Computed values

Sn2Ge3Si3 (Cm) (uniaxially strained by +0.5% along [100]) was studied in DFT-PBE, where its lattice parameter a equals 13.82 Å, its lattice parameter b equals 4.150 Å, its c-axis lattice parameter equals 7.196 Å, its theoretical density equals 4.407 g/cm³, its mean distance to the closest neighbouring atom equals 2.485 Å and its shortest Ge–neighbor distance in the first coordination shell equals 2.394 Å.
Zr3Ti4N7 (C2/m) (uniaxially strained by +0.8% along [001]) was studied in DFT-PBEsol, where its average volume per atom equals 10 Å³/atom.
Hf3NbN4 (P2/m) was studied in DFT-PBE, where its average volume per atom equals 11 Å³/atom.
Within GFN1-xTB (tight binding), NbMo3Se8 (Pmm2) (+1.5% uniaxial strain along [001]) (remark: doubtful: it relaxed to a cell whose proportions differ from the given one's by over 8%) is found to have a density of electronic states g(E) within roughly 0.4 eV on either side of the Fermi level of 0.321 states/eV per atom, a strain energy of 1.574 meV per atom and an axial stress under uniaxial loading (tensile positive) of 1.696 GPa.
Nb4CoP (P4/mcc) was studied in DFT-PBE, where its lattice parameter a equals 6.130 Å, its c-axis lattice parameter equals 5.011 Å, its theoretical density equals 8.140 g/cm³ and its mean distance to the closest neighbouring atom equals 2.565 Å. When it is measured, a = 6.118, c = 4.996 Å (diffraction) and the density is 8.2 g/cm³ (Nb4CoSi type, X-ray density, X-ray diffraction).
Within PBE+D3(BJ), ZrSe2 (P-3m1) is found to have a bulk modulus B of 36 GPa.
Within hybrid DFT (HSE06), SiC7 (P-43m) is found to have a theoretical band-gap energy of 4.1 eV.
Within DFT (LDA), Pb5C3Ge2 (P3m1) (remark: doubtful: it includes the strain energy of another functional's geometry) is found to have a formation enthalpy of 1.1 eV/atom.